Mg7SSe6 (space group Imm2) by GGA-PBEsol -> formation energy from the elements -1.24 eV per atom
Ti5SnAs6 (space group C2/m) by SevenNet-0 (machine-learned potential) (remark: without LO-TO splitting) -> maximum zone-center phonon frequency (no LO-TO splitting) 259 cm⁻¹
In2Al3B3N8 (space group Pm) by LAK -> average electron effective mass 0.35 m_0
Mn2Co6As2P (space group Pmmn) by GGA-PBE -> formation energy from the elements -0.20 eV per atom
CuAu-ordered Ga2PAs by DFT-LDA -> cell volume per atom 20.8 Å³ per atom
B2 PtTi (space group Pm-3m) by PET-OMat-S (machine-learned potential) -> cell volume per atom 16.0 Å³ per atom; vs expt.: volume = 16.26 Å³/atom (diffraction)
Ir2TlPb2 (space group P-3m1), -1.2% uniaxial deformation along [0001] by GGA-PBEsol -> lattice parameter a 4.726 angstrom, unit-cell edge length c 5.518 angstrom, density 15.61 g/cc, average nearest-neighbour interatomic distance 2.778 angstrom, d_min(Pb–first shell) 2.757 angstrom, longest Pb bond length in the first coordination shell 3.322 angstrom
B2 NiTi (space group Pm-3m) by GGA-PBE -> near-Fermi-level density of states (DOS, window half-width ≈ 0.2 eV) 1.415 states/eV per atom, average Fermi velocity 3.336 10⁵ m/s
RuCoAl (space group Cmcm) by GGA-PBEsol -> near-Fermi-level density of states (DOS, window half-width ≈ 0.2 eV) 0.942 states/eV per atom, spin polarization ratio near the Fermi energy -15.97 %, largest atomic spin magnetic moment 1.494 μB
Ag2BiPO6 (space group R3), -2.4% uniaxial strain along [0001] by PW91 (remark: doubtful) -> near-Fermi-level density of states (DOS, window half-width ≈ 0.2 eV) 0.212 states/eV per atom
Zr3TiO8 (space group Pmm2) by GGA-PBE (remark: doubtful) -> average electron effective mass 2.64 m_0
In4N3Cl3, sheet by GGA-PBE (remark: doubtful) -> electron affinity χ 5.12 eV
HfTi7Si8 (space group Pm), -4.5% biaxial strain in the (001) plane by GGA-PBEsol -> lattice parameter a 4.780 angstrom, b lattice parameter 6.954 angstrom, unit-cell edge length c 6.828 angstrom, density 5.400 g/cc, average nearest-neighbour interatomic distance 2.411 angstrom, d_min(Ti–first shell) 2.467 angstrom
AlN (space group Fm-3m), -4.5% biaxial strain in the (110) plane by GGA-PBE -> min. optical phonon freq. at Γ (imag. as negative) 478.5 cm⁻¹
YbSnWO6 (space group P4mm) by GGA-PBEsol -> cell volume per atom 13.4 Å³ per atom
InGa2Al2Sb5 (space group Imm2), +1% (100) biaxial strain by GGA-PBEsol -> lattice parameter a 4.371 angstrom, b lattice parameter 4.445 angstrom, unit-cell edge length c 31.35 angstrom, density 5.000 g/cc, average nearest-neighbour interatomic distance 2.688 angstrom, d_min(Sb–first shell) 2.663 angstrom